Within HSEsol, monoclinic Ag₂CO₃ is found to have a calculated band gap of 1.95 eV. In the lab, it shows an optical gap of 2.36 eV (from a Tauc plot for an indirect gap, at an unstated temperature, by diffuse reflectance, on a powder).

AlS₆WY [P312, no. 149] was studied in HSE, where its calculated band gap equals 0.52 eV.

Within HSE, AuLaS₂ [P2₁/m, no. 11] (uniaxial [100] strain of +3.6%) is found to have a calculated smallest direct gap of 2.309 eV.

Within HSE, YSc3Al4Pb4 [Cm] is found to have a density of states within about 0.4 eV of the Fermi level of 0.357 states/eV per atom.

Al₂AsGaInSb₃ [Cm, no. 8] was studied in LDA, where its hole mass (harmonic mean over directions) equals 0.105 m_e.

Within MACE-MPA-0+D3(BJ) (machine-learned potential), Hf₂La₂O₇ [C2/m, no. 12] is found to have a bulk modulus of 92 GPa.

AlGa₂In₃P₆ [C222, no. 21] (at the lattice parameters of In₃Ga₂AlAs₆) was studied in r²SCAN, where its mean distance to the nearest neighbour equals 2.515 Å and its mean distance from the P site to its 4 nearest neighbours equals 2.551 Å.

Co₂FeMn [P4/mmm, no. 123] was studied in PBEsol+SOC, where its density of states within about 0.4 eV of the Fermi level equals 0.677 states/eV per atom, its largest spin moment on one atom equals 2.914 μB and its largest orbital moment on one atom, in size equals 0.063 μB.